{"formula": "Cd₂SnZnO₄", "sg": "Pm", "case": "(001) biaxial strain, ε = +1.2%", "xc": "revPBE+D3(BJ)", "calculated band gap [eV]": 0.00}
{"formula": "V₄CN₃", "sg": "P3m1", "xc": "LDA", "near-Fermi-level density of states (DOS, window half-width ≈ 0.2 eV) [states/eV per atom]": 0.763}
{"formula": "rock-salt LaN", "sg": "Fm-3m", "case": "+3% biaxial strain in the (001) plane", "xc": "PBE+D3(BJ)", "volume per atom [Å³ per atom]": 19.2, "observed": "unstrained LaN (Fm-3m): volume = 18.62 Å³/atom (diffraction)"}
{"formula": "Ga₃PAs₂", "sg": "P3m1", "xc": "PBEsol+D3(BJ)", "C33 [GPa]": 154.9, "C44 [GPa]": 40.35, "VRH Poisson's ratio": 0.250, "H_V (empirical estimate) [GPa]": 6.945, "polycrystalline longitudinal sound velocity [km s⁻¹]": 5.260, "polycrystalline transverse sound velocity [km s⁻¹]": 3.037}
{"formula": "Fe₂CoPdNi₄", "sg": "Pmmm", "xc": "LDA", "magnetic moment per atom [Bohr magnetons per atom]": 1.26}
{"formula": "Ga₄Al₃N₄Sb₃", "sg": "Cm", "xc": "PBEsol", "volume per atom [Å³ per atom]": 16.4}
{"formula": "MgZn₃O₄", "sg": "I4̄2m", "case": "(001) biaxial strain, ε = +1.2%", "xc": "PBEsol", "E(ε) − E(0) [meV/atom]": 0.822, "avg. in-plane stress (+ = tension) [GPa]": 1.108}
{"formula": "Sr₂TiNbO₆", "sg": "P4/mmm", "case": "(110) biaxial strain, ε = +1.2%", "xc": "WC", "near-Fermi-level density of states (DOS, window half-width ≈ 0.2 eV) [states/eV per atom]": 0.213, "E(ε) − E(0) [meV/atom]": 4.389, "avg. in-plane stress (+ = tension) [GPa]": 4.513}
{"formula": "theta-Ni2Si", "sg": "P63/mmc", "xc": "LDA", "near-Fermi-level density of states (DOS, window half-width ≈ 0.2 eV) [states/eV per atom]": 0.532}
{"formula": "Zr2Nb6C3N5", "sg": "P3m1", "case": "-3% biaxial strain in the (0001) plane", "xc": "PET-MAD-S 1.6 (machine-learned potential)", "volume per atom [Å³ per atom]": 11.3}
{"formula": "Be2BiI", "sg": "P3m1", "xc": "PBE+D3(BJ)", "remark": "doubtful", "Voigt–Reuss–Hill shear modulus [GPa]": 13.03, "aggregate Young's modulus Y (VRH) [GPa]": 32.93, "C11 [GPa]": 68.30, "C12 [GPa]": 49.05, "C13 [GPa]": -1.23, "C33 [GPa]": 27.08}
{"formula": "InAsO4", "sg": "P3121", "case": "+1.6% biaxial strain in the (0001) plane", "xc": "PBEsol", "unit-cell edge length a [angstrom]": 5.137, "length of lattice vector c [angstrom]": 12.07, "theoretical density [g/cm3]": 4.581, "mean nearest-neighbor separation [angstrom]": 1.773, "d_min(O–first shell) [angstrom]": 1.720, "maximum distance from O to its first-shell neighbors [angstrom]": 1.720}
{"formula": "Fe₃Si", "sg": "Pm3̄m", "xc": "LAK", "magnetic moment per atom [Bohr magnetons per atom]": 2.01, "observed": "Fe3Si (DO3, Fm-3m): saturation moment per atom = 1.2 μB (extrapolated to 0 K)"}
{"formula": "La₂FeTiS₆", "sg": "Fm3̄m", "xc": "MACE-MPA-0 (machine-learned potential)", "E_form [eV per atom]": -1.31}
{"formula": "Mo", "sg": "Fm3̄m", "xc": "PBE", "remark": "doubtful: the cell is unstable against strain in DFT", "C11 [GPa]": 108.1, "C12 [GPa]": 306.6, "C44 [GPa]": -8.84}
{"formula": "rock salt VN", "sg": "Fm3̄m", "xc": "LDA", "C44 [GPa]": 138.9, "VRH Poisson's ratio": 0.283, "polycrystalline longitudinal sound velocity [km s⁻¹]": 9.673, "polycrystalline transverse sound velocity [km s⁻¹]": 5.320, "Debye temperature from elastic wave velocities [K]": 872.9, "observed": "Debye temperature = 527 K (NaCl type, 298 K, diffraction, X-ray Debye-Waller factors); VN (Fm-3m): C44 = 133 GPa (film, line-focus acoustic microscopy), Poisson's ratio = 0.256 (film, VRH average of measured elastic constants)"}
{"formula": "MgZnSn₂O₆", "sg": "R3", "xc": "PBEsol", "hole effective mass (harmonic mean over directions) [m₀]": 2.131}
{"formula": "Pb8S3Se5", "sg": "C2/m", "xc": "PW91", "volume per atom [Å³ per atom]": 29.3}
{"formula": "YBr₃", "sg": "Pm3̄m", "xc": "PBE", "incompressibility [GPa]": 29}
{"formula": "Li2O", "sg": "Fm-3m", "case": "+3.6% biaxial strain in the (110) plane", "xc": "PET-MAD-S 1.6 (machine-learned potential)", "E(ε) − E(0) [meV/atom]": 13.10, "avg. in-plane stress (+ = tension) [GPa]": 6.785}
{"formula": "BaLaSn₂O₆", "sg": "R32", "case": "under 6 GPa", "xc": "PBE", "ΔV/V_0 [%]": -4.266}
{"formula": "Ta₂Nb₂AsP₃", "sg": "C2", "xc": "PET-OMat-S (machine-learned potential)", "volume per atom [Å³ per atom]": 16.5}
{"formula": "Ga8P3As2Sb3", "sg": "Pm", "xc": "PBE", "E_form [eV per atom]": -0.25}
{"formula": "Ta5NbC6", "sg": "Pmmm", "case": "+3% biaxial strain in the (001) plane", "xc": "PBE", "near-Fermi-level density of states (DOS, window half-width ≈ 0.4 eV) [states/eV per atom]": 0.346, "E(ε) − E(0) [meV/atom]": 40.19, "avg. in-plane stress (+ = tension) [GPa]": 18.03}
{"formula": "PbSrTi2O6", "sg": "P4mm", "xc": "r2SCAN", "calculated band gap [eV]": 2.18, "observed": "Pb0.5Sr0.5TiO3 (alloy): optical gap = 3.55 eV (film)"}
{"formula": "Ti₂WMoSi₄", "sg": "Pmm2", "case": "(001) biaxial strain, ε = -1.5%", "xc": "PBEsol", "unit-cell edge length a [angstrom]": 3.004, "cell parameter along the b axis [angstrom]": 7.886, "length of lattice vector c [angstrom]": 4.786, "theoretical density [g/cm3]": 7.146, "mean nearest-neighbor separation [angstrom]": 2.576, "d_min(W–first shell) [angstrom]": 2.576}
{"formula": "LiZn₄PBi₂", "sg": "P4/mmm", "case": "under 1.5 GPa", "xc": "PBE", "remark": "doubtful", "near-Fermi-level density of states (DOS, window half-width ≈ 0.2 eV) [states/eV per atom]": 0.142}
{"formula": "WMo₃S₄Te₄", "sg": "Pm", "xc": "HSE06@PBE", "calculated minimum direct band gap [eV]": 1.532}
{"formula": "GaAlSb₂", "sg": "R3m", "xc": "LDA", "incompressibility [GPa]": 56}
{"formula": "GdGaAl2O6", "sg": "R3", "xc": "PBE", "magnetic moment per atom [Bohr magnetons per atom]": 0.70}
{"formula": "CdSc₂S₄", "sg": "I4̄", "xc": "LDA", "volume per atom [Å³ per atom]": 24.1}
{"formula": "B₃N₂P", "sg": "P6₃/mmc", "xc": "GFN1-xTB (tight binding)", "remark": "doubtful: it relaxed to a cell whose proportions differ from the given one's by over 8%", "incompressibility [GPa]": 115}